Computed values

Calculations on YScIn2O6 in R3 with PBE yield a crystal density of 5.750 g cm⁻³, a mean nearest-neighbour distance of 2.137 Å, a mean bond length at the Sc site for 6-fold coordination of 2.154 Å and a mean bond length at the Y site for 6-fold coordination of 2.292 Å.
With revTPSS, we obtain for Mo2SSe2Te in P3m1 a calculated largest spacing between adjacent energy levels near the Fermi level of 0.419 eV and a calculated E$_{gap}$ (HOMO-LUMO) of 0.419 eV.
With PBEsol, we obtain for Cd substituting for Li in Li2O in R-3m (under +1.6% of biaxial strain in the (111) plane, 1 in 16) (remark: doubtful: the moment doesn't fit the electron count, so bands are partly filled on this k-mesh) a calculated largest spacing between adjacent energy levels near the Fermi level of 2.559 eV and a calculated E$_{gap}$ (HOMO-LUMO) of 0.000 eV. Measurements on undoped Li2O (Fm-3m) find a band gap of 8.0 eV.
Calculations on Hf$_4$Si$_4$P$_2$ICl in I4mm with MS2 yield an electronic density of states near the Fermi level (within about 0.4 eV) of 0.229 states/eV per atom.
Calculations on Pb substituting for Na in NaScO2 in R-3m (under +4.5% of biaxial strain in the (0001) plane, 1 in 7) with HSE06 yield a calculated largest spacing between adjacent energy levels near the Fermi level of 3.910 eV, a calculated E$_{gap}$ (HOMO-LUMO) of 0.000 eV, a net spin magnetic moment per cell of 1 μ_B and a maximum site-projected spin moment of 0.191 μ_B.
With PBEsol, we obtain for Mo substituting for Zr in ZrTi3N4 in Pm-3m (1 in 4) an electronic density of states near the Fermi level (within about 0.4 eV) of 0.428 states/eV per atom.
Calculations on the (0 1 0) surface plane of NiAuSn$_8$ intermetallic in C222 (22.8 Å thick film) with LDA yield a mean nearest-neighbour distance of 2.671 Å, a film thickness measured between the outermost atomic centers of 19.70 Å and a closest atom–atom distance of 2.594 Å.
With PBE, we obtain for the (1 0 0) surface plane of Sc$_4$InN$_5$ (scandium indium nitride) in I4/m (3.6 Å thick film) an E$_{vac}$ − E$_{CBM}$ of 3.0 eV.
Calculations on a nanosheet of Hf$_2$SSe$_2$Te in Pm (number of layers: 1) with r2SCAN+D3(BJ) yield a calculated E$_g$ of 0.4 eV.
Calculations on IrNiGe$_2$ (iridium nickel germanide) in Pmn2$_1$ with PW91 (remark: doubtful: it includes the strain energy of another functional's geometry) yield an E$_{form}$ of -0.2 eV/atom.
Calculations on the (0 1 0) surface plane of HfZrTiN$_3$ (hafnium zirconium titanium nitride) in Imm2 (8.9 Å thick film) with r2SCAN yield a calculated E$_g$ of 0.0 eV.
Calculations on a neutral Ga vacancy (site 1 of 3) in InGa3O6 in R3 (40-atom cell, from the pure elements) with SevenNet-l3i5 (machine-learned potential) yield an energy of formation of 8.7 eV.
With SevenNet-0 (machine-learned potential), we obtain for the (010) surface of MgAl5 in C2/m (4.4 Å film) a surface energy σ of 0.8 J/m2.
With PBEsol, we obtain for TiTaSi$_4$ (titanium tantalum silicide) in F222 a volume per atom of 14 Å³/atom.
With r2SCAN, we obtain for substitutional Zn on the Li site (ZnLi) in LiAlPI in R3m (25% Zn doping) an electronic density of states near the Fermi level (within about 0.4 eV) of 0.227 states/eV per atom.
Calculations on the neutral Cs vacancy (VCs) in rock salt cesium fluoride (32-atom simulation cell) with PBE yield an average nearest-neighbor outward relaxation at the defect site of 0.213 Å and a maximum change in position of a host atom of 0.213 Å.
With PBEsol, we obtain for the (11-20) L11 NiCu surface in R-3m (7.4 Å thick film) a surface energy σ of 2.4 J/m2.
Calculations on Ni$_2$AsBi in P-6m2 with PET-OMat-S (machine-learned potential) yield an elastic stiffness coefficient c$_{44}$ of 28.77 GPa, a Poisson's ratio (Hill) of 0.380, a longitudinal sound velocity v$_l$ (polycrystalline) of 3.838 km s⁻¹, an aggregate shear-wave velocity V$_S$ of 1.691 km s⁻¹ and an elastic Debye temperature θ$_D$ of 220.7 K.
With PBEsol, we obtain for TaMo$_2$SbN$_2$ in P4mm (remark: doubtful: the cell is unstable against strain in DFT) an elastic stiffness coefficient c$_{11}$ of 451.6 GPa, an elastic stiffness coefficient c$_{12}$ of 102.4 GPa, an elastic stiffness coefficient c$_{13}$ of 164.5 GPa, an elastic stiffness coefficient c$_{33}$ of 221.4 GPa and an elastic stiffness coefficient c$_{44}$ of -123.0 GPa.
Calculations on the (11-20) α-arsenic surface (5.7 Å thick film) with vdW-DF2 (remark: doubtful: the k-points may have missed a band edge, or a crossing of bands) yield a valence band maximum below the vacuum level of 4.9 eV.
With PET-OMAD-S (machine-learned potential), we obtain for Pb$_3$SiGe$_2$Sn$_2$ in Fmm2 an E$_{form}$ of 0.2 eV/atom.
With PBE+D3(BJ), we obtain for the (11-20) surface plane of MgZnSe$_2$ (magnesium zinc selenide) in R3m (8.2 Å thick film) an E$_{vac}$ − E$_{CBM}$ of 3.7 eV.
Calculations on a nanosheet of tungsten disulfide in P6$_3$/mmc (N = 3 layers) with rev-vdW-DF2 yield a valence band maximum below the vacuum level of 5.3 eV. In the lab, WS2 (R3m) shows an ionisation energy of 5.74 eV (film, 1 layer).
Calculations on Sc$_2$TaNbO$_8$ (scandium tantalum niobium oxide) in P2 with r2SCAN yield a conduction-band effective mass of 2.00 m_e.